DFT results

At the r²SCAN level, AuCu3-type YSn3 (space group Pm-3m) shows a minimum optical phonon frequency ω_min at the Γ point (imaginary modes negative) of 63.32 cm-1.
Experimentally, YSe (Fm-3m) has a bulk modulus of 82 GPa (powder, high-pressure energy-dispersive XRD). According to BLYP, rock-salt YSe (space group No. 225) has an incompressibility of 70 GPa.
Experimentally, GdH3 (P-3c1) has an optical gap of 2.55 eV (at an unstated temperature, by optical transmission, on a film). At the r²SCAN level, hexagonal GdH3 (space group No. 194) (-2% (0001) biaxial strain) shows a calculated energy gap of 0.00 eV.
At the SevenNet-0 (machine-learned potential) level, orthorhombic Y2Cu2Ge (space group No. 65) shows a formation energy per atom of -0.48 eV/atom.
At the HSE level, La2Ni4CuSi3 (space group P-4m2) shows a calculated energy gap of 0.00 eV.
At the r²SCAN level, BeHg4Se5 (space group I-4) (+0.8% biaxial strain in the (100) plane) shows an energy difference ΔE with respect to the unstrained lattice of 0.615 meV atom⁻¹ and a mean in-plane stress (negative in compression) of 0.478 GPa.
At the LDA level, trigonal BaAlGeH (space group No. 156) shows an average electron effective mass of 0.25 m0.
Experimentally, AgInTe2 (I-42d) has a = 6.42, c = 12.59 Å (chalcopyrite, 298 K) and a density of 6.12 g/cm³ (chalcopyrite, X-ray). According to HSE, AgInTe2 (space group I-42d) has a cell length a of 6.530 Å, a lattice parameter c of 12.83 Å, a calculated density of 5.803 g/cm3, an average nearest-neighbour interatomic distance of 2.810 Å, a shortest Te–neighbor distance in the first coordination shell of 2.810 Å and a longest Te bond length in the first coordination shell of 2.812 Å.